DFT results

TASK predicts that Sr₂NiO₂Cl₂ (space group I4/mmm) (no spin) has a DOS within ~0.4 eV of EF of 0.471 states/eV per atom.
DD-r2SCANH gives C₁₆H₁₀ZnN₄S₄ (space group C2) (+2% biaxial strain in the (010) plane) a theoretical electronic band gap of 4.79 eV.
SevenNet-0 (machine-learned potential) gives intermetallic ScPtAu₂ (space group P4/mmm) an atomic volume of 17.4 Å3/atom.
r²SCAN predicts that intermetallic Ta₄NbGa₃ (space group I4/mmm) has a mass per unit volume of 12.69 g/cm^3, a mean nearest-neighbour distance of 2.797 Å, a lattice parameter a of 3.956 Å, a lattice parameter c of 17.16 Å and an average distance from the Ta site to its 14 nearest neighbors of 3.032 Å.
r²SCAN predicts that the rhodium germanide Rh₇Ge (space group Pmm2) has a formation energy per atom of -0.08 eV atom⁻¹.
mBJ predicts that lanthanum sulfofluoride (space group P4/nmm) (+1% biaxial strain in the (001) plane, other dimensions held) has a CBM effective mass of 0.98 mₑ.
HSE06 gives Cs2InH4F (space group P4/mmm) a mass per unit volume of 3.605 g/cm^3, a mean nearest-neighbour distance of 2.272 Å, a lattice parameter a of 6.404 Å, a lattice parameter c of 4.533 Å and an average distance from the In site to its 6 nearest neighbors of 2.023 Å.
GGA-PBEsol predicts that Ca₂PN₃ (space group Cmce) (remark: doubtful) has a direction-averaged hole mass mh (harmonic mean) of 0.710 mₑ.
HSE06+D3(BJ) predicts that C₉H₅N (space group P1̄) (+1.5% biaxial strain in the (001) plane) has a theoretical electronic band gap of 3.81 eV.
r²SCAN gives intermetallic Ba₅Bi₄ (space group Cmce) (at 2 GPa) a maximum distance from Bi to its first-shell neighbors of 3.551 Å and a volume change of -6.189 %.
r²SCAN gives brownmillerite Sr2In2O5 (space group Ima2) (+1.6% biaxial strain in the (100) plane, other dimensions held) a mean nearest-neighbour distance of 2.189 Å, a minimum distance from In to its nearest neighbors of 2.042 Å and a maximum distance from In to its first-shell neighbors of 2.272 Å.
PET-OMat-S (machine-learned potential) predicts that N-diniobium pentoxide (space group C2/m) (-2.4% biaxial strain in the (001) plane) has an E(ε) − E(0) of 19.60 meV per atom and a mean in-plane stress (negative in compression) of -8.681 GPa.
SevenNet-0 (machine-learned potential) gives Co3Ni (space group I4/mmm) (-1% uniaxial strain along [110]) an atomic volume of 10.9 Å3/atom.
r²SCAN predicts that hexagonal zirconium(II) oxide (space group P6̄2m) (+1% biaxial strain in the (0001) plane) has an atomic volume of 13.1 Å3/atom. Experiment gives unstrained ZrO (Fm-3m) a volume of 12.33 Å³/atom (diffraction).
r2SCAN+rVV10 predicts that CrGaSe3 (space group P21/m) (spins ferromagnetic) has a direction-averaged hole mass mh (harmonic mean) of 0.593 mₑ and a max. atomic spin moment ms of 3.140 Bohr magnetons.
HSE06 gives Y2Cr2Si3 (space group C2/m) a DOS within ~0.2 eV of EF of 0.440 states/eV per atom.